{"compound": "AuI", "space_group": "Cmme", "method": "r2SCAN+D3(BJ)", "volume [Å³ per atom]": 33, "lab value": "AuI (P42/ncm): volume = 32.48 Å³/atom (diffraction)"}
{"compound": "CdZn3Se4", "space_group": "No. 160", "system": "+1.2% biaxial strain in the (11-20) plane", "method": "HSE06 hybrid DFT", "volume [Å³ per atom]": 25}
{"compound": "CdZnS2", "space_group": "No. 122", "method": "LAK", "calculated band gap [eV]": 2.4}
{"compound": "Li2GeSe3", "space_group": "No. 44", "system": "-1% biaxial strain in the (001) plane", "method": "HSE06 hybrid DFT", "lattice constant a [Å]": 3.869, "lattice constant b [Å]": 12.00, "lattice constant c [Å]": 6.044, "density [g/cm³]": 3.829, "mean distance to the nearest neighbour [Å]": 2.390, "shortest distance from Se to its first shell of neighbours [Å]": 2.301}
{"compound": "AgIn3Sb2Te2", "space_group": "No. 115", "system": "+3% biaxial strain in the (001) plane, other dimensions held", "method": "HISS+SOC", "calculated band gap [eV]": 0.3}
{"compound": "Rb2LiBi", "space_group": "No. 63", "system": "-2% biaxial strain in the (001) plane", "method": "DFT-LDA", "energy relative to the unstrained cell [meV/atom]": 2.944, "mean in-plane stress, positive in tension [GPa]": -0.609}
{"compound": "zinc metasilicate (ZnSiO3)", "space_group": "No. 2", "method": "HISS", "mean electron mass [electron masses]": 0.48}
{"compound": "Mo2RuAl", "space_group": "No. 71", "method": "HSE06 hybrid DFT", "remark": "without LO-TO splitting", "top optical phonon [cm⁻¹]": 350}
{"compound": "SiSn", "space_group": "No. 186", "system": "-1% biaxial strain in the (0001) plane", "method": "DFT-LDA", "lowest optical phonon at the zone centre (negative if imaginary) [cm⁻¹]": 37.22}
{"compound": "NaSr2SbO", "space_group": "P4/mmm", "method": "r2SCAN meta-GGA", "calculated smallest direct gap [eV]": 0.767}
{"compound": "HfTiZnGa", "space_group": "I-4m2", "method": "DFT (PBEsol)", "lowest optical phonon at the zone centre (negative if imaginary) [cm⁻¹]": 155.5, "resistivity from phonons at 300 K (in the basal plane) [μΩ cm]": 24.12, "resistivity from phonons at 300 K (along c) [μΩ cm]": 68.30, "electron-phonon coupling constant λ": 0.393, "electrons' mean free path at 300 K [nm]": 4.330}
{"compound": "Ni2AuGa", "space_group": "P4/mmm", "system": "-2.4% biaxial strain in the (001) plane", "method": "HSE06 hybrid DFT", "calculated band gap [eV]": 0.0}
{"compound": "LuSb2O4Cl", "space_group": "P4/mmm", "system": "+2.4% biaxial strain in the (100) plane, other dimensions held", "method": "HSE06 hybrid DFT", "calculated band gap [eV]": 1.8}
{"compound": "CaLiP", "space_group": "P63/mmc", "method": "rMS-RPBEl", "energy of formation [eV per atom]": -1.0}
{"compound": "SrRuGa3", "space_group": "No. 107", "method": "AM05", "volume [Å³ per atom]": 20}
{"compound": "Li2PbGeCl6", "space_group": "No. 146", "method": "DFT-LDA", "energy of formation [eV per atom]": -1.7}
{"compound": "CaCrMnP2", "space_group": "No. 119", "system": "-1.5% biaxial strain in the (100) plane", "method": "BLYP", "net moment [μB per atom]": 0.6}
{"compound": "Pt7Ni", "space_group": "No. 225", "method": "HSE06 hybrid DFT", "calculated band gap [eV]": 0.0}
{"compound": "AlPSe4", "space_group": "No. 82", "method": "MACE-MPA-0 (machine-learned potential)", "elastic constant C44 [GPa]": 15.72, "Poisson's ratio (Hill average)": 0.250, "longitudinal speed of sound in a polycrystal [km/s]": 2.967, "transverse speed of sound in a polycrystal [km/s]": 1.712, "elastic Debye temperature [K]": 186.2}
{"compound": "Na3Li3TePo2", "space_group": "Imm2", "method": "r2SCAN+D3(BJ)-ATM", "mean electronic relative permittivity": 4.606, "long-wavelength refractive index (mean over directions)": 2.146}
{"compound": "NaHgSbS4", "space_group": "No. 82", "system": "on the lattice of NaHgPS4", "method": "DFT (PBEsol)", "remark": "without LO-TO splitting", "top optical phonon [cm⁻¹]": 374}
{"compound": "Rh3PtAl4", "space_group": "No. 47", "system": "at 3 GPa", "method": "r2SCAN meta-GGA", "lowest optical phonon at the zone centre (negative if imaginary) [cm⁻¹]": 99.66}
{"compound": "SnGeSSe", "space_group": "No. 59", "system": "at 1.5 GPa", "method": "DFT (PBEsol)", "lattice constant a [Å]": 3.954, "lattice constant b [Å]": 5.611, "lattice constant c [Å]": 7.965, "density [g/cm³]": 5.683, "mean distance to the nearest neighbour [Å]": 2.733, "shortest distance from Se to its first shell of neighbours [Å]": 2.786}
{"compound": "Ti3InB4", "space_group": "Pmmm", "system": "on the lattice of Sc3InB4", "method": "DFT (PBEsol)", "density of states within about 0.2 eV of the Fermi level [states/eV per atom]": 0.426}